{"formula": "monoclinic YMg₁₅ScSi₇O₃₂", "sg": "Cm", "xc": "r²SCAN0", "volume [Å³ per atom]": 9.7}
{"formula": "triclinic BiCuF₈", "sg": "P1̄", "xc": "HSE06+D3", "calculated band gap [eV]": 1.57}
{"formula": "monoclinic BiInF₈(001) slab", "sg": "C2/c", "xc": "HSE06, as a correction to r²SCAN+rVV10", "ionisation energy by HSE06 [eV]": 12.28, "electron affinity by HSE06 at the most stable face [eV]": 7.18}
{"formula": "tetragonal Mg₄CdS₅(310) slab", "sg": "I4/m", "case": "against: water", "xc": "HSE06, as a correction to r²SCAN+rVV10", "ionisation energy by HSE06 [eV]": 5.78, "electron affinity by HSE06 [eV]": 2.69}
{"formula": "Ba6In2O8(O2)", "sg": "I4/m", "xc": "r²SCAN", "shear modulus [GPa]": 26, "Young's modulus [GPa]": 69}
{"formula": "Cu2CdSi3Se8", "sg": "C2", "xc": "HSE", "calculated band gap [eV]": 1.84}
{"formula": "bcc silver", "experiment": "Ag (Fm-3m): volume = 16.87 Å³/atom (diffraction)", "xc": "r²SCAN", "volume [Å³ per atom]": 17.4}
{"formula": "rhombohedral GaAlO₃(0001) slab", "sg": "R32", "xc": "r²SCAN", "remark": "from the mean of two faces 0.3 eV apart", "semilocal electron affinity [eV]": 1.80, "semilocal ionisation energy [eV]": 6.79}